Task: estimate the GGA-PBE result for the (110) face of NbMo [Pm-3m] (6.8 Å thick).
Answer: WF 4.5 eV

Q: What does r²SCAN give for the (001) face of OsGa3 [P42/mnm] (10.1 Å thick)?
A: The WF is 4.7 eV.

Task: estimate the GGA-PBEsol result for a (0001) film of Pb (thickness ≈ 12 Å, Sn substituted for the outermost Pb).
Answer: WF 4.2 eV

Q: What does BLYP give for the (100) surface of TiGeSi [Fdd2] (4.9 Å film)?
A: The WF is 4.3 eV.

Task: estimate the GGA-PBE result for the (100) face of NaAlGe [P4/nmm] (10.4 Å thick).
Answer: WF 3.5 eV

Q: What does optB86b-vdW give for the (001) surface of FePdSi2 [P21] (14.0 Å film) (remark: doubtful)?
A: The WF is 4.8 eV.

Task: estimate the r²SCAN+rVV10 result for a sheet of C [Fmmm] (3 layers thick).
Answer: WF 4.3 eV
Measurements on C (graphene, P63/mmc) find a work function of 4.34 eV (monolayer, film).

Task: estimate the LDA result for the (100) face of FeB-type HfSi [Pnma] (6.8 Å thick).
Answer: WF 2.8 eV

Q: What does GGA-PBE give for the (10-10) face of Hf2ZrCN2 [P-3m1] (11.3 Å thick)?
A: The WF is 3.7 eV.

Task: estimate the GGA-PBEsol result for the (11-20) face of NiAuCu2In2 [P3m1] (6.6 Å thick).
Answer: WF 4.6 eV

Q: What does GGA-PBEsol give for the (11-20) surface of TaWN2 [P-6m2] (4.3 Å film)?
A: The WF is 4.2 eV.

Task: estimate the GGA-PBE result for the (001) surface of MnP-type PtGe [Pnma] (12.2 Å film).
Answer: WF 4.6 eV